Calculated properties

In experiments on W (Im-3m), the volume is 15.85 Å³/atom (diffraction). According to r²SCAN, tungsten in Im3̄m, No. 229 has a volume per atom of 16.0 Å^3/atom.
According to PET-MAD-S 1.6 (machine-learned potential), Ge₂SiC in P4̄m2, No. 115 (+1% (001) biaxial strain) has a strain energy of 1.920 meV per atom and a mean in-plane normal stress in the tension-positive convention of 1.819 GPa.
According to GGA-PBEsol, TiZrHf₂O₈ in Pmm2, No. 25 has a volume per atom of 10.6 Å^3/atom.
According to MACE-MPA-0 (machine-learned potential), SnCs₄TeS₃ in Cc, No. 9 has a volume per atom of 46.2 Å^3/atom.
According to HSE, InLiPCl in R3m, No. 160 has a computed VBM–CBM gap of 1.71 eV.
According to MACE-MPA-0 (machine-learned potential), CuAgCo in P3m1, No. 156 (-4.5% (0001) biaxial strain) has a volume per atom of 13.0 Å^3/atom.
At the PBE+D3(BJ) level, AuSbS₂ in C2/m, No. 12 (under 2 GPa) shows a Fermi-level density of states of 0.242 states/eV per atom.
According to GGA-PBE, TaSiC₂ in P6₃mc, No. 186 has a Fermi-level density of states of 0.364 states/eV per atom, a VRH shear modulus G of 102.4 GPa, a VRH Young's modulus of 261.8 GPa, an elastic stiffness c11 of 381.9 GPa, an elastic stiffness c12 of 110.3 GPa and an elastic stiffness c13 of 112.7 GPa.
At the rev-vdW-DF2 level, boron sulfide in R3̄c, No. 167 (remark: without LO-TO splitting) shows a highest phonon wavenumber at q = 0 (without LO–TO splitting) of 851 1/cm.
At the r²SCAN level, CdSiSb₂ in P4/mmm, No. 123 (remark: doubtful) shows a mean Fermi speed of 9.481 10⁵ m/s.
In the lab, BaSnO3 (Pm-3m) at ambient pressure shows a volume of 13.87 Å³/atom (diffraction). According to GGA-PBE, cubic perovskite barium stannate (under 4 GPa) has a volume per atom of 14.2 Å^3/atom.
When unstrained ZnSe (zincblende, F-43m) is measured, the band gap is 2.67 eV. According to GW (G₀W₀@PBE), zinc blende ZnSe in F4̄3m, No. 216 (+2% (111) biaxial strain) has a computed VBM–CBM gap of 1.84 eV.